Calculated properties

Q: What does GLLB-SC give for Mo4S6SeTe (Pm) (at 8 GPa) (remark: doubtful: the gap is so narrow that the bands may be inverted)?
A: The average electron effective mass is 0.62 m₀.

Q: What does GLLB-SC give for InAlP2 (indium aluminum phosphide) (P-4m2)?
A: The average electron effective mass is 0.33 m₀.

Task: estimate the PBE result for K2NaCl3 (potassium sodium chloride) (I4/mmm) (-2% biaxial strain in the (001) plane).
Answer: average electron effective mass 0.45 m₀

Task: estimate the LDA result for hafnium titanate (HfTiO4) (I-4m2).
Answer: average electron effective mass 0.75 m₀

Q: What does PBE give for Li2TaNbO6 (lithium tantalum niobium oxide) (R3) (+0.75% biaxial strain in the (11-20) plane)?
A: The average electron effective mass is 1.12 m₀.

Q: What does r2SCAN give for BaPbTi2O6 (barium lead titanium oxide) (P4/mmm) (remark: doubtful)?
A: The average electron effective mass is 0.69 m₀.

Task: estimate the PBE result for Pb5STe4 (I4/mmm) (+1.5% biaxial strain in the (001) plane, other dimensions held).
Answer: average electron effective mass 0.20 m₀

Q: What does AM05 give for 33R-silicon carbide (R3m) (+1.6% uniaxial strain along [0001])?
A: The average electron effective mass is 0.49 m₀.
Experimentally, unstrained SiC (phase not stated) has an electron mass of 0.6 m_e.

Q: What does GFN1-xTB (tight binding) give for cubic boron arsenide (F-43m)?
A: The average electron effective mass is 0.35 m₀.

Task: estimate the PBE result for HfSiC2 (P63mc).
Answer: average electron effective mass 0.52 m₀

Q: What does PBEsol give for ferroelectric LiNbO3 (R3c) (remark: doubtful)?
A: The average electron effective mass is 1.42 m₀.

Q: What does PBE give for Zr2O3S (Pmm2) (+1% biaxial strain in the (001) plane)?
A: The average electron effective mass is 0.68 m₀.

Task: estimate the PBEsol result for Li6MgO4 (lithium magnesium oxide) (P63mc).
Answer: average electron effective mass 0.60 m₀

Q: What does PBE+rVV10L+U give for Na5Cl3Br2 (Immm)?
A: The average electron effective mass is 0.36 m₀.

Task: estimate the PBE result for NaLuTi2O6 (sodium lutetium titanium oxide) (Amm2) (at 7.5 GPa) (remark: doubtful: the k-points may have missed a band edge, or a crossing of bands).
Answer: average electron effective mass 1.41 m₀

Q: What does GFN1-xTB (tight binding) give for HfGeSi4N8 (R3m) (-2% biaxial strain in the (10-10) plane) (remark: doubtful)?
A: The average electron effective mass is 2.23 m₀.

Q: What does PBEsol give for TiSiO4 (F-43m)?
A: The average electron effective mass is 3.57 m₀.

Q: What does mBJ give for Zn2TiGeO6 (R3)?
A: The average electron effective mass is 1.67 m₀.

Q: What does r2SCAN give for TiSi2O6 (C2) (+1% biaxial strain in the (100) plane, other dimensions held) (remark: doubtful)?
A: The average electron effective mass is 5.54 m₀.

Q: What does SCAN give for magnesium metatitanate (MgTiO3) (P4mm) (remark: doubtful)?
A: The average electron effective mass is 1.02 m₀.

Q: What does PBE give for Ta3NbO10 (Pm) (+3.6% biaxial strain in the (001) plane, other dimensions held) (remark: doubtful)?
A: The average electron effective mass is 1.17 m₀.

Q: What does PBEsol give for zinc blende cuprous iodide?
A: The average electron effective mass is 0.14 m₀.
In the lab, it shows an electron mass of 0.3 m_e (quoted handbook value).

Q: What does PBEsol give for scandium aluminate (ScAlO3) (Cm) (remark: doubtful)?
A: The average electron effective mass is 1.27 m₀.

Task: estimate the PBEsol result for YSc2InN4 (R3m).
Answer: average electron effective mass 0.40 m₀